Task: estimate the PBEsol result for the (110) surface of Cr8Co (space group I4/mmm) (11.9 Å film) (remark: doubtful).
Answer: surface energy γ 3.6 J/m²

Q: What does MACE-MPA-0 (machine-learned potential) give for TaIr2 (space group Cmmm, orthorhombic)?
A: The heat of formation is -0.7 eV/atom.

Q: What does LDA give for a vanadium-for-Pt substitution in 1T-platinum disulphide (16.7% V)?
A: The calculated E_LUMO − E_HOMO is 0.000 eV.

Task: estimate the HSE06 result for a (110)-oriented surface of Y3NbRu4 (space group P4/mmm, tetragonal) (11.6 Å film).
Answer: workfunction 3.6 eV

Task: estimate the rev-vdW-DF2 result for a two-dimensional structure of PbClI (space group P3m1, trigonal) (4 layers).
Answer: calculated minimum direct band gap 2.225 eV

Task: estimate the LDA result for a two-dimensional structure of Ti2PSe2 (space group R-3m, rhombohedral) (2 layers).
Answer: workfunction 5.5 eV

Q: What does HISS give for Nb2Te3 (space group P21/m, monoclinic)?
A: The electronic DOS in a window of about ±0.2 eV centered on the Fermi energy is 0.261 states/eV per atom.

Q: What does r2SCAN give for H_i^× in SrY3Zn4 (space group P4/mmm, tetragonal) (32-atom cell, from the pure elements)?
A: The defect formation enthalpy ΔHf is -0.4 eV.

Task: estimate the HSE06 result for a (10-11)-oriented surface of potassium trifluorostannate(II) (space group R-3, rhombohedral) (21.4 Å film).
Answer: calculated band gap 4.7 eV

Task: estimate the PBEsol result for Na2CoS2 (space group Ibam, orthorhombic).
Answer: electronic DOS in a window of about ±0.4 eV centered on the Fermi energy 0.638 states/eV per atom, spin polarization P close to the Fermi level -45.94 % and largest local spin magnetic moment μ_spin 2.113 Bohr magnetons

Task: estimate the PBEsol result for VWTi2C4 (space group C2/m, monoclinic).
Answer: V/N 10 Å³/atom

Task: estimate the LDA result for a two-dimensional structure of PdSnSe3.
Answer: workfunction 5.3 eV

Task: estimate the PBEsol result for a (11-20)-oriented surface of CoPdNi3 (space group R3m, rhombohedral) (6.3 Å film).
Answer: surface energy γ 2.3 J/m²

Q: What does SOGGA give for yttrium dialuminide (space group I41/amd, tetragonal)?
A: The calculated band gap is 0.0 eV.
In experiments on YAl2 (Fd-3m), the band gap is 0 eV (a metal, no gap).

Q: What does PBEsol give for a (11-20)-oriented surface of α-sodium cobalt oxide (7.2 Å film)?
A: The largest local spin magnetic moment μ_spin is 2.517 Bohr magnetons.

Q: What does r2SCAN+rVV10 give for ordered NbW0.5Mo0.5 (space group P4/mmm, tetragonal)?
A: The electronic DOS in a window of about ±0.2 eV centered on the Fermi energy is 0.573 states/eV per atom and the average electron speed at the Fermi level is 7.636 10⁵ m/s.

Task: estimate the HSE06 result for V_Co^× (next to 8 Co, 1 Nb, 1 Ta and 2 Ti) in TiTaNbCo9 (space group Amm2, orthorhombic) (24-atom cell, from the pure elements) (remark: doubtful: it includes the strain energy of another functional's geometry).
Answer: defect formation enthalpy ΔHf 2.2 eV

Task: estimate the rev-vdW-DF2 result for a (010)-oriented surface of LaIrIn2 (space group Cmcm, orthorhombic) (5.1 Å film).
Answer: electronic DOS in a window of about ±0.2 eV centered on the Fermi energy 0.904 states/eV per atom

Q: What does HSE06 give for Mn_Ti in Ti2VAu (space group P42/mmc, tetragonal) (1 in 16) (remark: doubtful: the cells may be in different spin or electronic states, so their differences needn't come from the stated change)?
A: The electronic DOS in a window of about ±0.4 eV centered on the Fermi energy is 0.449 states/eV per atom and the M_tot per cell is 7.69 Bohr magnetons.

Q: What does LDA give for a (100)-oriented surface of HfCuGeSi (space group P4/nmm, tetragonal) (11.1 Å film)?
A: The electronic DOS in a window of about ±0.2 eV centered on the Fermi energy is 0.451 states/eV per atom.

Task: estimate the PBEsol result for Mn_Fe in FeCo3Ga2 (space group P-3m1, trigonal) (25% Mn).
Answer: electronic DOS in a window of about ±0.4 eV centered on the Fermi energy 0.551 states/eV per atom, spin polarization P close to the Fermi level 10.41 %, M_tot per cell 19.66 Bohr magnetons and largest local spin magnetic moment μ_spin 2.795 Bohr magnetons

Task: estimate the PET-MAD-S 1.6 (machine-learned potential) result for Cu3Zn (space group P63/mmc, hexagonal).
Answer: heat of formation -0.1 eV/atom
As measured, Cu3Zn (phase not stated) has a formation enthalpy of -30.1 kJ/mol (298 K).

Q: What does LDA give for Te substituting for Se (site 4 of 4) in BaGe3Se4 (space group Pm) (1 in 16) (remark: doubtful: the cells may differ in a second way, such as a distortion that only some of them made, so their differences needn't come from the stated change)?
A: The calculated largest energy gap near the Fermi level is 0.515 eV and the calculated E_LUMO − E_HOMO is 0.515 eV.

Task: estimate the HSEsol result for a (010)-oriented surface of lithium metatitanate (space group C2/c, monoclinic) (8.6 Å film).
Answer: calculated minimum direct band gap 3.701 eV

Task: estimate the PET-MAD-S 1.6 (machine-learned potential) result for a (11-20)-oriented surface of Nb3V4Sn2 (space group P-3m1, trigonal) (4.5 Å film).
Answer: surface energy γ 2.0 J/m²

Q: What does GAM give for a (001)-oriented surface of Y2OS2 (space group P21/c, monoclinic) (10.1 Å film)?
A: The EA is 3.3 eV.

Task: estimate the PBEsol result for Rh2O3(II)-type diiron trioxide (space group Pbcn, orthorhombic).
Answer: electronic DOS in a window of about ±0.4 eV centered on the Fermi energy 0.778 states/eV per atom, spin polarization P close to the Fermi level -82.91 % and largest local spin magnetic moment μ_spin 0.887 Bohr magnetons
Measurements on Fe2O3 (hematite, R-3c) find an ordered moment of 4.9 μB (for Fe, bulk).

Task: estimate the r2SCAN result for VMoMnFeAl (space group R3m, rhombohedral).
Answer: a-axis lattice constant 4.077 Å and cell length c 12.95 Å

Q: What does HSE06 give for a (110)-oriented surface of MnIrCoAl (space group F-43m, cubic) (6.2 Å film)?
A: The calculated band gap is 0.0 eV.

Task: estimate the r2SCAN result for RbK2Br3 (space group P-3m1, trigonal).
Answer: electron effective mass 0.39 m0

Task: estimate the HSE06 result for V_Zr^× (site 2 of 4) in CaPb3Zr4O12 (space group P1, triclinic) (40-atom cell).
Answer: mean outward relaxation of the nearest neighbours around the defect 0.247 Å and largest host-atom relaxation distance 0.741 Å

Task: estimate the HSE06 result for Ge substituting for Bi in Ba2BiSbO6 (space group C2/m) (1 in 4).
Answer: calculated largest energy gap near the Fermi level 1.250 eV and calculated E_LUMO − E_HOMO 0.000 eV